Calculated properties

formula, space group, system, theory, remark, calculated energy band gap [eV], experiment
CoAgI4, C2, -, HSE06, "doubtful: the run may have ended in a false, metastable or unconverged electronic or spin state", 0.00, -
InTmTe2, R-3m, -, HSEsol, -, 0.00, -
MnRbTe2, I-4m2, -, HSE06, -, 0.00, -
Cd4Sn3S7, Imm2, on the lattice of Pb4Sn3S7, HSE06, "doubtful: a control may not isolate what it is meant to, or may not be quite as described", 0.76, -
Ni8Pd2CoMn, P-1, +2.4% (001) biaxial strain, HSE12s, -, 0.00, -
La2PdNiPb2, P-6m2, -, TM, -, 0.00, -
SiGe5N8, Pm, "[001], [010] shear strain component = +1.8%", M06-2X, -, 7.50, -
orthorhombic perovskite MoSrO3, Imma, -0.75% [001] uniaxial strain, HSE06, -, 0.00, -
C22H4F8O2, P-1, under 6 GPa, HSE06+D3(BJ), -, 2.06, -
CsZnP, P-6m2, -, r2SCAN0+SOC, -, 2.29, -
CuFeSr2O4, C2/m, under 4.5 GPa, PBE0, -, 3.15, -
ZrN, P-62m, with the lattice vectors of ZrO, r2SCAN, -, 0.00, "unstrained ZrN (phase not stated): band gap = 0 eV (metallic, no gap)"
InGa2ZnBa, I-4m2, -, PBEsol+D3, -, 0.00, -
C5H8F4N2O, C2/c, -0.75% (001) biaxial strain, DD-r2SCANH, -, 9.35, -
chalcopyrite GaAgSe2, -, "[110], [001] shear strain component = +2.25%", HSE06, -, 1.41, "unstrained GaAgSe2 (I-42d): band gap = 1.8 eV (powder, optical band gap)"
Pb4CGe3, P3m1, -, HSE06, -, 0.00, -